Formula	Space group	System	Functional	Result	observed
Au2PdSn4	R-3m, no. 166	-	r2SCAN	electronic DOS in a window of about ±0.2 eV centered on the Fermi energy 0.409 states/eV per atom; isotropic shear modulus μ (Hill approximation) 17.20 GPa; modulus of elasticity (Hill average) 48.33 GPa; elastic stiffness coefficient c11 110.3 GPa; elastic stiffness coefficient c12 76.27 GPa; elastic stiffness coefficient c13 67.32 GPa	-
CoFe10Ni	P-1, no. 2	-	r2SCAN	net magnetization 2.47 Bohr magnetons per atom	-
BaCuGe2Zn	I-4m2, no. 119	-	optB88-vdW	E_form -0.41 eV/atom	-
NiPt3	P4/nmm	-	PBEsol	average volume per atom 13.9 A^3/atom	-
Al2C3W5	R-3m, no. 166	pressurized to 15 GPa	PBEsol	average volume per atom 12.0 A^3/atom	-
Li6O6U	R-3m, no. 166	+2% uniaxial deformation along [1-100]	BEEF-vdW	average volume per atom 11.8 A^3/atom	unstrained Li6O6U (R-3m): volume 11.35 Å³/atom (diffraction)
SeTeTi	P-3m1, no. 164	-	rev-vdW-DF2	electronic DOS in a window of about ±0.4 eV centered on the Fermi energy 0.501 states/eV per atom	-
Ba4BiNiO8	Cmmm, no. 65	-	PBEsol	average volume per atom 15.6 A^3/atom	-